Calculated properties

KNiPaTe3 (space group P21/m) was studied in HSE06, where its largest absolute integrated magnetization in any Ni atomic sphere equals 0.88 μB and its largest absolute integrated magnetization in any Pa atomic sphere equals 0.73 μB.

Within HSE06, FeMg₇Si₄O₁₆ (space group P1̄) is found to have a largest absolute integrated magnetization in any Fe atomic sphere of 3.49 μB.

perovskite-type VCdO₃ was studied in HSE06, where its largest absolute integrated magnetization in any V atomic sphere equals 0.78 μB.

ZnCa₃P (space group Pnma) was studied in HSE06, where its largest absolute integrated magnetization in any Zn atomic sphere equals 0.18 μB.

Within HSE06, Co₂P₂O₇ (space group P2₁/c) is found to have a largest absolute integrated magnetization in any Co atomic sphere of 2.63 μB.

Within HSE06, VFeLi₄Te₂O₁₂ (space group P1) is found to have a largest absolute integrated magnetization in any Fe atomic sphere of 4.01 μB.

Within HSE06, MnRb₆Cl₈ (space group Fm3̄m) is found to have a largest absolute integrated magnetization in any Mn atomic sphere of 4.55 μB.

Within HSE06, FeVO4 (space group C2/m) is found to have a largest absolute integrated magnetization in any Fe atomic sphere of 3.94 μB. As measured, FeVO4 (P-1) has an ordered moment of 4.51 μB (for Fe, the largest of three sites, along the ellipse's major axis, at 2 K, by neutron diffraction).

Within HSE06, UKRbCl₆ (space group P3̄1c) is found to have a largest absolute integrated magnetization in any U atomic sphere of 1.88 μB.

Within HSE06, MgFeCrO4 (space group P4122) is found to have a largest absolute integrated magnetization in any Fe atomic sphere of 3.85 μB, a largest absolute integrated magnetization in any Cr atomic sphere of 2.39 μB and a largest absolute integrated magnetization in any O atomic sphere of 0.15 μB.

AgRb₂F₆ (space group I4/mmm) was studied in HSE06, where its largest absolute integrated magnetization in any Ag atomic sphere equals 0.37 μB and its largest absolute integrated magnetization in any F atomic sphere equals 0.24 μB.

Within HSE06, K6BiF12 (space group R-3) is found to have a largest absolute integrated magnetization in any F atomic sphere of 0.17 μB.

Within HSE06, NpCoRb₂O₆ (space group I4/mmm) is found to have a largest absolute integrated magnetization in any Co atomic sphere of 1.72 μB.

Within HSE06, VMgTl₂F₆ (space group Fm3̄m) is found to have a largest absolute integrated magnetization in any V atomic sphere of 2.31 μB.

Within HSE06, InCoBa₂O₅ (space group P2₁) is found to have a largest absolute integrated magnetization in any Co atomic sphere of 2.78 μB and a largest absolute integrated magnetization in any O atomic sphere of 0.33 μB.

Within HSE06, Cs2YMn3Cl12 (space group R-3m) is found to have a largest absolute integrated magnetization in any Mn atomic sphere of 4.27 μB.

PdFeRbF₆ (space group P312) was studied in HSE06, where its largest absolute integrated magnetization in any Fe atomic sphere equals 4.13 μB and its largest absolute integrated magnetization in any Pd atomic sphere equals 1.47 μB.

Tl2MnCr3F12 (space group R-3m) was studied in HSE06, where its largest absolute integrated magnetization in any Mn atomic sphere equals 4.27 μB and its largest absolute integrated magnetization in any Cr atomic sphere equals 2.69 μB.

TlMnInBr6 (space group P-31c) was studied in HSE06, where its largest absolute integrated magnetization in any Mn atomic sphere equals 4.56 μB.

TiNiLa₂S₅ (space group Cmc2₁) was studied in HSE06, where its largest absolute integrated magnetization in any Ni atomic sphere equals 0.92 μB and its largest absolute integrated magnetization in any Ti atomic sphere equals 0.76 μB.

Fe₂ZnCl₈ (space group C2/m) was studied in HSE06, where its largest absolute integrated magnetization in any Fe atomic sphere equals 3.89 μB and its largest absolute integrated magnetization in any Cl atomic sphere equals 0.20 μB.

Within HSE06, V2AtBr5 (space group C2) is found to have a largest absolute integrated magnetization in any V atomic sphere of 1.81 μB.

V₂NiO₆ (space group P4₂/mnm) was studied in HSE06, where its largest absolute integrated magnetization in any Ni atomic sphere equals 1.67 μB.

Fe₂Mn₃O₈ (space group C2/m) was studied in HSE06, where its largest absolute integrated magnetization in any Fe atomic sphere equals 3.47 μB, its largest absolute integrated magnetization in any Mn atomic sphere equals 2.70 μB and its largest absolute integrated magnetization in any O atomic sphere equals 0.10 μB.